Computed values

A (100)-oriented slab of Al6Co (film thickness ~9 Å, {310}-oriented with respect to the parent cubic axes, Cu in place of the outermost Al) was studied in r2SCAN+rVV10, where its density of states within about 0.2 eV of the Fermi level equals 0.326 states/eV per atom.
WSiC2 (space group #156) was studied in DFT-PBEsol, where its density of states within about 0.4 eV of the Fermi level equals 0.387 states/eV per atom.
The (11-20) surface of MgBeO2 (space group P3m1) (10.5 Å film) was studied in HSE06@PBE, where its electron affinity equals 1.56 eV.
Within HSE06@PBE, a Cl atom occupying a Se lattice site (site 1 of 4) in silicon(IV) selenide (space group #14) (6.25% Cl-doped) is found to have a calculated widest gap near the Fermi level of 1.489 eV, a calculated gap between filled and empty levels of 1.489 eV, a net spin moment of the cell of 1 μB and a largest spin moment on one atom of 0.230 μB. In experiments on undoped SiSe2 (phase not stated), the band gap is 2.4 eV.
Within DFT-PBEsol, NbTa2K3O9 (space group #123) is found to have a lattice constant a of 3.979 Å and a lattice constant c of 11.94 Å.
Within DFT-PBEsol, the (100) surface of HfCo2Si2 (space group #139) (3.7 Å thin film) is found to have a work function of 4.74 eV.
The (110) surface of CuW (space group #67) (10.2 Å thin film) was studied in DFT-PBE, where its work function equals 4.37 eV.
The (100) surface of pyrolusite (manganese(IV) oxide) (6.7 Å thin film) was studied in PW91 (remark: not the ground state), where its density of states within about 0.2 eV of the Fermi level equals 0.340 states/eV per atom, its spin polarisation near the Fermi level equals 99.55 % and its largest spin moment on one atom equals 2.930 μB.
CdAs (space group #61) was studied in SevenNet-l3i5+D3(BJ) (machine-learned potential), where its volume equals 23.7 Å³/atom.
Within DFT-r2SCAN, a neutral Bi-on-Cu antisite in BiCu (space group P63/mmc) (32-atom cell) is found to have a mean outward shift of the defect site's first shell of neighbours of 0.233 Å and a largest shift of a host atom of 0.267 Å.
cubic trivanadium silicide was studied in SCAN (remark: doubtful: it includes the strain energy of another functional's geometry), where its energy of formation equals -0.47 eV/atom. When V3Si (Pm-3n) is measured, the formation enthalpy is -0.401 eV/atom (A15, 298 K).
Within DFT-PBE, a Zn atom occupying a Be lattice site (site 5 of 10) in MnHfBe24 (space group #12) (1-in-24 replacement) is found to have a density of states within about 0.4 eV of the Fermi level of 0.207 states/eV per atom, a spin polarisation near the Fermi level of -3.59 %, a net spin moment of the cell of 2.276 μB and a largest spin moment on one atom of 2.429 μB.
The (101) surface of rutile GeO2 (space group P42/mnm) (4.8 Å film) was studied in TPSS, where its electron affinity equals 4.64 eV.
Within PET-MAD-S 1.6 (machine-learned potential), the (100) surface of IrLaSi3 (space group #107) (6.4 Å thin film) is found to have a surface energy of 1.30 J/m2.
frohbergite (iron ditelluride) was studied in AM05 (remark: doubtful: it includes the strain energy of another functional's geometry), where its energy of formation equals -0.19 eV/atom. As measured, it has a formation enthalpy of -17.2 kcal/mol, or -0.249 eV/atom (298 K).
The (111) surface of copper (space group #225) (4.2 Å thin film) was studied in DFT-PBEsol, where its surface energy equals 2.08 J/m2. Measurements on Cu (Fm-3m) find a mean surface energy of 1.67 J/m² (near melting point).
The (100) surface of MgSn (space group Pmmn) (10.6 Å film) was studied in DFT-PBEsol, where its work function equals 3.83 eV.
Within DFT-PBE, Tl (space group Im-3m) is found to have a volume of 31.4 Å³/atom. Experiment gives it a volume of 29.25 Å³/atom (diffraction).
zircon-type BNbO4 was studied in DFT-PBE, where its mean electronic relative permittivity equals 5.962, its long-wavelength refractive index (mean over directions) equals 2.442 and its birefringence (extraordinary less ordinary index) equals -0.023.
AlCuCo (space group #216) was studied in DFT-PBE, where its net moment equals 0.22 μB/atom.
Within r2SCAN+D3(BJ)-ATM, a neutral C interstitial in In3Te4 (space group #227) (28-atom host supercell, In-rich regime) (remark: doubtful: it includes the strain energy of another functional's geometry) is found to have a defect formation energy of 3.31 eV.
The (11-20) surface of CoAg (space group P-6m2) (5.3 Å film) was studied in DFT-PBE (remark: doubtful: it includes the strain energy of another functional's geometry), where its surface energy equals 1.25 J/m2.
GeSiP2 (space group #8) was studied in PET-MAD-S 1.6 (machine-learned potential), where its energy of formation equals 0.03 eV/atom.
Within HSE06@PBE, Sn4SSe2Te (space group Pm) is found to have a calculated band gap of 0.91 eV.